rev-vdW-DF2 predicts that orthorhombic Nb2PdSe6 [Cmc2_1, no. 36] has a formation energy per atom of -0.70 eV atom⁻¹. r2SCAN meta-GGA predicts that ScReC2 [P63/mmc] has a volume of 10.7 A^3/atom. PBE0 predicts that CaLaLuO4 [Pnma] has a formation energy per atom of -3.38 eV atom⁻¹. r2SCAN+rVV10 predicts that orthorhombic La9Rh2Te7 [Immm, no. 71] has a density of 6.66 g/cm^3, a formation energy with respect to competing phases of 37 meV per atom, a cohesive energy Ec of 5.30 eV atom⁻¹ and a Fermi-level density of states of 0.68 per eV per atom. r2SCAN meta-GGA gives Zn7Ni8Mn(CN)32 [P-42m] a formation energy per atom of 0.16 eV atom⁻¹. r2SCAN, against HSE06's band edges predicts that a H_i center in hexagonal Li2NbO4Ta [P-6m2, no. 187] has a formation energy of H_i⁺ at the VBM of 1.26 eV. r2SCAN+rVV10 predicts that the (103) facet of tetragonal GaInMgTe4 [I-4, no. 82] has an E_surf of 0.53 J m⁻². r2SCAN+U gives monoclinic O20Sc7W3 [P2/c, no. 13] a theoretical energy gap of 0.68 eV. r2SCAN+rVV10 predicts that Zr2O3Te [Pcca] has a volume of 15.4 A^3/atom. r2SCAN meta-GGA predicts that hexagonal Cr3OsTa2 [P6_3/mmc, no. 194] has a volume of 14.2 A^3/atom. r2SCANh predicts that triclinic Be15Ge15In2N32 [P1, no. 1] has a density of 5.21 g/cm^3 and a formation energy with respect to competing phases of 46 meV per atom. As measured, BiCuP2Se6 (P-31c) has a volume of 24.57 Å³/atom (293 K, diffraction). HSE06+D3 predicts that trigonal BiCuP2Se6 [P-31c, no. 163] has a volume of 23.2 A^3/atom. r2SCAN meta-GGA predicts that monoclinic Ba6CuNb6O30Rb2Ta3 [P2/m, no. 10] has a bulk modulus B of 85 GPa. r2SCAN meta-GGA gives rhombohedral Ni13Si7Tc3Zr6 [R3m, no. 160] a volume of 13.2 A^3/atom. HSE06+D3 predicts that monoclinic Cd2Ge4MgN8Zn [Pc, no. 7] has a net spin moment of 0.00 μ_B/atom. r2SCAN+U predicts that the (10-2) facet of monoclinic MoO6Te [P2_1, no. 4] has a NH3 adsorption energy at a metal or metalloid cation site of -1.36 eV. r2SCAN meta-GGA predicts that Ni8H7 [Fm-3m] has a bulk modulus B of 219 GPa. r2SCAN meta-GGA predicts that tetragonal Ga2NbRh3 [P4/nmm, no. 129] has a bulk modulus B of 222 GPa. r2SCAN+rVV10 gives the (10-14) facet of rhombohedral Ag2O11Ta4 [R-3c, no. 167] (a different cut) an E_surf of 1.43 J m⁻². HSE06 hybrid DFT predicts that orthorhombic Hf2O10Sn3 [Cmmm, no. 65] has a net spin moment of 0.00 μ_B/atom. r2SCAN meta-GGA predicts that triclinic AgO4W [P-1, no. 2] has a rigidity modulus of 40 GPa and a Young's modulus of elasticity of 104 GPa. r2SCAN meta-GGA predicts that the (10-2) facet of triclinic AgGe4Lu7O20 [P1, no. 1] has an E_surf of 1.02 J m⁻². PBEsol, with faces that a learned potential relaxed and DFT didn't predicts that cubic CaIn2O4 [Fd-3m, no. 227] has an energy of formation of a 5 nm nanocrystal based on surface slabs optimised with an ML potential instead of DFT of -1.908 eV atom⁻¹. r2SCAN meta-GGA gives orthorhombic AlSe3Si2Zr3 [Pmmn, no. 59] a rigidity modulus of 76 GPa and a Young's modulus of elasticity of 186 GPa.